ZnAlSbTe (No. 160) by r²SCAN → volume per atom 29 Å^3/atom
CaPdPb (No. 189) by GGA-PBE → volume per atom 24 Å^3/atom; vs lab value: volume = 23.00 Å³/atom (diffraction)
ZrGeSi (Cmcm) by r²SCAN → volume per atom 18 Å^3/atom
Zr2SiN (P63/mmc) by GGA-PBEsol → volume per atom 15 Å^3/atom
Na2LiPO4 (No. 82) by r2SCAN+rVV10 → volume per atom 11 Å^3/atom
ordered ThSb0.5P0.5 (No. 166) by r²SCAN → volume per atom 29 Å^3/atom
Cs2Ni3S4 (No. 70) by r²SCAN → volume per atom 25 Å^3/atom
Pd2Te2I (No. 65) by r2SCAN+rVV10 → volume per atom 25 Å^3/atom
Li2Si3B2O10 (No. 152) by PBE0 → volume per atom 11 Å^3/atom
Ca2CuAlC2 (Ibam) by r2SCAN+rVV10 → volume per atom 14 Å^3/atom
LaReN2 (P4/mmm) by r²SCAN → volume per atom 14 Å^3/atom
KTiO2(OH) (No. 51) by r²SCAN → volume per atom 11 Å^3/atom